| Crystal | Space group | Case | lab value | Theory | Remark | Result |
|---|---|---|---|---|---|---|
| NiIBr | R3m | - | - | rev-vdW-DF2 | - | magnetic moment 0.67 μB per atom |
| Ni2Cu3Al5 | P4/mmm | - | - | SevenNet-l3i5 (machine-learned potential) | doubtful: it relaxed to a cell whose proportions differ from the given one's by over 8% | lowest optical phonon at the zone centre (negative if imaginary) 51.71 cm⁻¹ |
| Ba2FeAlO5 | Imma | - | - | PBE+U | - | volume 14.6 Å³ per atom |
| Si5C3 | P-43m | +3% biaxial strain in the (001) plane | - | GGA-PBE | - | energy relative to the unstrained cell 19.78 meV/atom; mean in-plane stress, positive in tension 8.342 GPa |
| CdI2 | R-3m | - | CdI2 (CdI2 type, P-3m1): bulk modulus = 18.04 GPa (298 K, isothermal, Hill average of single-crystal elastic constants, Brillouin scattering) | DFT-LDA | - | bulk modulus 22 GPa |
| ordered PtSi0.25Ge0.75 | Pm | - | - | GGA-PBEsol | - | formation energy -0.56 eV per atom |
| Ti3Sn | Cmcm | +1% uniaxial strain along [010] | Ti3Sn (Cmcm): a = 5.87, b = 10.37, c = 4.76 Å (93 K, powder X-ray diffraction, on the paper's own axes); unstrained Ti3Sn (P63/mmc): density = 6 g/cm³ | r²SCAN | - | lattice constant a 5.716 Å; lattice constant b 10.61 Å; lattice constant c 4.726 Å; density 6.082 g/cm³; mean distance to the nearest neighbour 2.811 Å; shortest distance from Ti to its first shell of neighbours 2.761 Å |
| beta-Si3N4 | - | +1.5% uniaxial strain along [0001] | unstrained Si3N4 (amorphous): band gap = 5.0 eV (stoichiometric) | PBE+D3 | - | calculated band gap 3.83 eV |
| PbBe2Ge2 | P4/nmm | +3% uniaxial strain along [100] | - | GGA-PBEsol | - | volume 16.8 Å³ per atom |
| PdPtTe2 | P-3m1 | - | - | GGA-PBE | - | density of states within about 0.2 eV of the Fermi level 0.521 states/eV per atom; mean Fermi velocity 5.584 10⁵ m/s |
| ordered Si0.5Ge2.5P4 | Pm | at 1.5 GPa | - | r²SCAN | - | volume 22.2 Å³ per atom |
| TaMoS3Se | P3m1 | - | - | r2SCAN+rVV10 | doubtful: it includes the strain energy of another functional's geometry | formation energy -1.03 eV per atom |
| LaGa2 | P6/mmm | on the lattice of YGa2 | - | PW91 | - | density of states within about 0.2 eV of the Fermi level 0.605 states/eV per atom; mean Fermi velocity 4.302 10⁵ m/s; shear modulus (Hill average) 65.39 GPa; Young's modulus (Hill average) 164.0 GPa; elastic constant C11 219.2 GPa; elastic constant C12 65.24 GPa |
| 4H-SrMnO3 | P63/mmc | +2.4% uniaxial strain along [1-100] | unstrained SrMnO3 (cubic perovskite, Pm-3m): ordered moment = 2.6 μB (for Mn) | GGA-PBEsol | not the ground state | largest spin moment on one atom 2.643 μB; energy relative to the unstrained cell 3.942 meV/atom; uniaxial stress, positive in tension 4.637 GPa |
| 1T-HfSe2 | P-3m1 | +1% biaxial strain in the (0001) plane | - | PET-OMat-S+D3(BJ) (machine-learned potential) | - | volume 24.6 Å³ per atom |
| double perovskite MgLa2TiO6 | - | +1% uniaxial strain along [100] | - | GGA-PBE | - | calculated band gap 3.22 eV |